Simulation summary

At the DFT-r2SCAN level, CsLaHf2O6 (Amm2) shows a cell volume per atom of 14 Å³ per atom.
According to r²SCAN+D4, CdHgSSe (R3m) has a cell volume per atom of 27 Å³ per atom.
According to PET-OMat-S (machine-learned potential), Ni3Sn2BiSb (Cm) (1 + 1 superlattice) has a cell volume per atom of 19 Å³ per atom.
At the DFT-r2SCAN level, rhombohedral perovskite BiAlO3 shows a cell volume per atom of 11 Å³ per atom.
According to MACE-MPA-0+D3(BJ) (machine-learned potential), SnGeSi2O8 (Pm) (1/1 superlattice) has a cell volume per atom of 9 Å³ per atom.
At the DFT-r2SCAN level, Li4Ag2BiSb (P-4m2) (2/2 superlattice) shows a cell volume per atom of 19 Å³ per atom.
According to PET-MAD-S 1.6 (machine-learned potential), AlGaN2 (P3m1) (3/3 superlattice) has a cell volume per atom of 11 Å³ per atom.
At the PET-OMat-S (machine-learned potential) level, TaWCN (P3m1) (2/2 superlattice) shows a cell volume per atom of 13 Å³ per atom.
According to DFT-PBE, Pt2GeSi (Pmn2_1) has a cell volume per atom of 16 Å³ per atom.
According to MACE-MPA-0 (machine-learned potential), SnC (P6_3mc) has a cell volume per atom of 16 Å³ per atom.
At the DFT-PBEsol level, CuAgIn5Sn (P4mm) (2 + 2 superlattice) shows a cell volume per atom of 22 Å³ per atom.
At the DFT-PBE level, LaCoNiGe2 (P4/mmm) (2/2 superlattice) shows a cell volume per atom of 18 Å³ per atom.
According to PET-MAD-S 1.6 (machine-learned potential), ZrTiSi2 (Pmn2_1) has a cell volume per atom of 16 Å³ per atom.
According to DFT-PBE, TaNbAsP (Imm2) has a cell volume per atom of 17 Å³ per atom.
According to DFT-PBE, In2Al2P2BiSb (Pm) (1 + 1 superlattice) has a cell volume per atom of 29 Å³ per atom.
At the PET-OMat-S (machine-learned potential) level, GdPtBi (F-43m) shows a cell volume per atom of 26 Å³ per atom.
According to rigid-ion Morse (force field), TiSnO4 (Cmmm) (3/3 superlattice) has a cell volume per atom of 11 Å³ per atom.
According to r²SCAN+rVV10, BaCaNCl (R3m) has a cell volume per atom of 23 Å³ per atom.
According to PET-MAD-S 1.6 (machine-learned potential), PtPdSe4 (P2/m) (remark: doubtful: it relaxed to a cell whose proportions differ from the given one's by over 8%) has a cell volume per atom of 22 Å³ per atom.
At the DFT-PBEsol level, Rb2Li2SeS (P2_1/m) (4/4 superlattice) shows a cell volume per atom of 24 Å³ per atom.
According to MACE-MPA-0 (machine-learned potential), Y2TaNbO8 (P1) (2/2 superlattice) has a cell volume per atom of 12 Å³ per atom.
According to DFT-PBEsol, MgZnSn2O6 (Pm) (2/2 superlattice) has a cell volume per atom of 12 Å³ per atom.
According to PET-OMAD-S (machine-learned potential), TaMoW6 (R-3m) (2/2 superlattice) has a cell volume per atom of 16 Å³ per atom.
According to PET-MAD-S 1.6 (machine-learned potential), In2GaAlP4 (Pmm2) has a cell volume per atom of 23 Å³ per atom.
According to DFT (LDA), ideal beta-cristobalite GeO2 (Fd-3m) has a cell volume per atom of 20 Å³ per atom. When GeO2 (P42/mnm) is measured, the volume is 9.21 Å³/atom (diffraction).
At the DFT-PBEsol level, LiGaO2 (P3m1) shows a cell volume per atom of 11 Å³ per atom. Experiment gives LiGaO2 (Pna21) a volume of 10.75 Å³/atom (diffraction).
At the DFT (LDA) level, Li2Zn3Te4 (P-43m) shows a cell volume per atom of 25 Å³ per atom.
At the PW91 level, hcp Ru (P6_3/mmc) shows a cell volume per atom of 14 Å³ per atom. In experiments on Ru (P63/mmc), the volume is 13.57 Å³/atom (diffraction).
At the DFT-PBE level, NaAgTe (P4/nmm) shows a cell volume per atom of 26 Å³ per atom.
At the MACE-MPA-0 (machine-learned potential) level, Sc2O3 (P-3m1) shows a cell volume per atom of 11 Å³ per atom. In the lab, Sc2O3 (Ia-3) shows a volume of 11.92 Å³/atom (diffraction).
At the BLYP level, SrCaCo2O4 (P4/mmm) (1/1 superlattice) shows a cell volume per atom of 13 Å³ per atom.
According to PET-MAD-S 1.6 (machine-learned potential), Ge2SSe (Cm) (remark: doubtful: it relaxed to a cell whose proportions differ from the given one's by over 8%) has a cell volume per atom of 22 Å³ per atom.